Calculated properties

According to rev-vdW-DF2, Bi<sub>2</sub>MnTe<sub>4</sub> (manganese bismuth telluride) (space group R-3m, rhombohedral) has a unit-cell edge length a of 4.321 Å and a lattice constant c of 41.017 Å. Experimentally, it has a = 4.309, c = 40.679 Å (10 K, neutron powder diffraction).
At the RPBE level, RuO2 (space group P42/mnm) shows a unit-cell edge length a of 4.563 Å and a lattice constant c of 3.131 Å. In experiments on it, a = 4.49, c = 3.106 Å.
According to r²SCANh, orthorhombic lanthanum gallate (space group Pnma, orthorhombic) has a unit-cell edge length a of 5.486 Å, a b-axis lattice constant of 7.761 Å and a lattice constant c of 5.508 Å. As measured, it has a = 3.875 Å (perovskite, on the paper's own axes).
At the DFT (r2SCAN) level, corundum-type vanadium sesquioxide (space group R-3c, rhombohedral) shows a unit-cell edge length a of 4.962 Å and a lattice constant c of 13.952 Å. When it is measured, a = 4.951 Å (corundum).
At the optB86b-vdW level, C14 NbMn<sub>2</sub> shows a unit-cell edge length a of 4.777 Å and a lattice constant c of 7.860 Å. Experiment gives it a = 4.88, c = 7.98 Å (C14 Laves, MgZn2-type, 100 K, single crystal XRD).
According to HSEsol, Br1 Cu1 Se3 (space group Pmna, orthorhombic) has a unit-cell edge length a of 14.183 Å, a b-axis lattice constant of 4.625 Å and a lattice constant c of 7.552 Å. When it is measured, a = 14.363, b = 4.488, c = 7.696 Å (diffraction, on the paper's own axes).
According to revTPSS, marcasite iron ditelluride (space group Pnnm, orthorhombic) has a unit-cell edge length a of 5.192 Å, a b-axis lattice constant of 6.174 Å and a lattice constant c of 3.834 Å. Experimentally, it has a = 5.26 Å (ε, oP6, on the paper's own axes).
At the PBE0 level, rutile GeO2 (space group P42/mnm) shows a unit-cell edge length a of 4.407 Å and a lattice constant c of 2.863 Å. When it is measured, a = 4.396 Å (298 K, X-ray powder diffraction).